{"compound": "Y2PdCuAl4", "space_group": "Amm2", "method": "DFT-r2SCAN", "cell volume per atom [Å³ per atom]": 18.5}
{"compound": "2H-WSe2", "space_group": "P63/mmc", "system": "+4.5% biaxial strain in the (0001) plane", "method": "DFT-HSE06", "calculated E_gap [eV]": 0.85, "observed": "unstrained WSe2 (2H, P63/mmc): band gap 1.2 eV"}
{"compound": "ScAgCd2", "space_group": "Fm-3m", "method": "DFT-HSE06", "wavenumber of the lowest-lying optical phonon at the Brillouin zone centre (negative if imaginary) [cm-1]": 103.1}
{"compound": "Nb2Pt3", "space_group": "Immm", "method": "MACE-MPA-0 (machine-learned potential)", "cell volume per atom [Å³ per atom]": 16.4}
{"compound": "CaIr2Ge2", "space_group": "Fmmm", "method": "DFT-HSE06", "calculated E_gap [eV]": 0.00}
{"compound": "ZrHfNbN3", "space_group": "P3m1", "method": "r2SCAN+SOC", "cell volume per atom [Å³ per atom]": 11.5}
{"compound": "ZrSn3Se8", "space_group": "R-3m", "method": "MS-B86bl", "remark": "doubtful: it includes the strain energy of another functional's geometry", "enthalpy of formation [eV per atom]": -0.51}
{"compound": "Ba2CuO3", "space_group": "Immm", "system": "+1.5% biaxial strain in the (001) plane, other dimensions held", "method": "OFR2", "N(E) within ~0.2 eV of E_F [states/eV per atom]": 0.118}
{"compound": "LaAuSb2", "space_group": "P4/nmm", "method": "DFT-r2SCAN", "remark": "doubtful", "N(E) within ~0.2 eV of E_F [states/eV per atom]": 0.246}
{"compound": "Cs2Li3I5", "space_group": "C2/m", "method": "DFT-PBEsol", "remark": "without LO-TO splitting", "maximum zone-center phonon frequency (no LO-TO splitting) [cm-1]": 311}
{"compound": "K2LiTlCl6", "space_group": "Fm-3m", "method": "HSEsol+SOC", "calculated E_gap [eV]": 2.82}
{"compound": "Ga2S2Te", "space_group": "I41md", "method": "PET-OMAD-S (machine-learned potential)", "Hill shear modulus [GPa]": 20.03, "aggregate Young's modulus Y (VRH) [GPa]": 48.57, "C11 [GPa]": 66.70, "C12 [GPa]": 4.13, "C13 [GPa]": 16.29, "C33 [GPa]": 47.05}
{"compound": "HfNbO4", "space_group": "I-4m2", "system": "at 8 GPa", "method": "vdW-DF3-opt2", "calculated E_gap [eV]": 0.00}
{"compound": "LaLuH4", "space_group": "P4/mmm", "system": "1 + 1 superlattice", "method": "DFT-HSE06", "calculated E_gap [eV]": 0.00}
{"compound": "MgCd5S2Te4", "space_group": "P3m1", "system": "at 6 GPa", "method": "DFT (LDA)", "remark": "doubtful: the gap is so narrow that the bands may be crossed or inverted", "calculated E_gap [eV]": 0.05}
{"compound": "ordered Zn0.5Hg0.5Se0.5Te0.5", "space_group": "P3m1", "system": "-3% biaxial strain in the (001) plane", "method": "DFT-PBEsol", "cell volume per atom [Å³ per atom]": 27.2}